At the r²SCAN level, D022 VPd3 (biaxial ε_∥ = +2%, (001) plane) shows a DOS within ~0.2 eV of E_F of 0.904 states/eV per atom, a mean carrier speed at the Fermi energy of 3.073 10⁵ m/s, a spin polarization ratio near the Fermi energy of 39.95 %, a largest single-site spin moment (m_max) of 1.706 Bohr magnetons, an E_strained − E_unstrained of 7.017 meV per atom and an avg. in-plane stress (+ = tension) of 3.633 GPa. Measurements on ScCo2Sn (Fm-3m) at ambient pressure find an ordered moment of 0.55 μB (for Co, magnetization at 5 K). At the HISS level, ScCo2Sn (space group Fm-3m) (under 20 GPa) shows a DOS within ~0.2 eV of E_F of 0.497 states/eV per atom, a spin polarization ratio near the Fermi energy of -60.47 % and a largest single-site spin moment (m_max) of 1.668 Bohr magnetons.